{"formula": "Sr2HfZrO6", "sg": "Cm", "xc": "DD-r2SCANH", "calculated energy band gap [eV]": 6.52}
{"formula": "tetragonal Sr2CuInO3S", "sg": "P4/nmm", "case": "(001) in-plane biaxial strain of -0.8%", "xc": "DSH", "calculated energy band gap [eV]": 3.05, "observed": "unstrained Sr2CuInO3S (P4/nmm): band gap = 2.29 eV (powder, diffuse reflectance)"}
{"formula": "CaGa2TiO6", "sg": "R3", "xc": "HSE12", "calculated energy band gap [eV]": 5.53}
{"formula": "monoclinic Cs2Al2P2S", "sg": "C2/m", "case": "(001) in-plane biaxial strain of +2%", "xc": "hybrid DFT (HSE06)", "calculated energy band gap [eV]": 2.58}